Within PBEsol, CaZn2P2 (space group P-3m1) (-3% uniaxial strain along [0001], other dimensions held) (remark: without LO-TO splitting) is found to have a highest-frequency Γ mode without LO–TO splitting of 312 cm^-1.
rock-salt SnTe (space group Fm-3m) (+1% biaxial strain in the (110) plane) was studied in PBE+SOC, where its strain-induced change in total energy equals 1.447 meV/atom and its mean biaxial stress (tension positive) equals 0.695 GPa.
Hf3GeO8 (space group P-43m) was studied in PBEsol, where its minimum optical phonon frequency ω_min at the Γ point (imaginary modes negative) equals 107.7 cm^-1, its average ε∞ equals 5.016, its directionally averaged long-wavelength refractive index equals 2.240 and its optical birefringence (extraordinary minus ordinary) equals 0.000.
Within PBE, a two-dimensional crystal of SnSSe is found to have a ΔEf of -0.4 eV atom⁻¹.
In the lab, Ag2KPS4 (I-42m) at ambient pressure shows a = 6.598, c = 8.155 Å (single crystal, 293 K, single-crystal X-ray diffraction). Ag2KPS4 (space group #121) (pressurized to 4 GPa) was studied in PBEsol, where its cell length a equals 6.490 Å, its unit-cell edge length c equals 7.626 Å, its calculated density equals 4.281 g/cm^3, its average distance from each atom to its closest neighbor equals 2.285 Å, its shortest Ag nearest-neighbour distance equals 2.498 Å and its longest Ag–neighbour distance in the first coordination sphere equals 2.498 Å.
A two-dimensional crystal of GaSe (gallium monoselenide) (biaxial strain ε∥ = +2%) was studied in HSE06@PBE, where its ionization potential (IP) equals 6.2 eV.
Within PBEsol, SnIn3 (space group #8) is found to have a density of states N(E) averaged over approximately EF ± 0.2 eV of 0.351 states/eV per atom, a GH of 12.20 GPa and a VRH-averaged elastic modulus E of 33.15 GPa.
In the lab, Nb3Pt (Pm-3n) shows a volume of 17.16 Å³/atom (diffraction). Within r2SCAN, A15 Nb3Pt (space group Pm-3n) is found to have an average volume per atom of 17 A^3/atom.
Within PBEsol, HfV3O8 (space group Pm) is found to have a density of states N(E) averaged over approximately EF ± 0.4 eV of 0.339 states/eV per atom and a spin polarization near the Fermi level of 82.17 %.
Within PBE, Sc2Ca2O5 (space group #46) is found to have a conduction-band effective mass of 0.61 m0.
When unstrained AlN (zincblende, F-43m) is measured, the band gap is 5.34 eV. 3C-aluminium nitride ((111)-plane biaxial strain: -1%) was studied in WC, where its calculated electronic band gap equals 3.1 eV.
Measurements on unstrained K3Au3Sb2 (R-3m) find a volume of 29.83 Å³/atom (diffraction). K3Au3Sb2 (space group R-3m) (+0.75% uniaxial strain along [0001]) was studied in PET-OMat-S (machine-learned potential), where its average volume per atom equals 32 A^3/atom.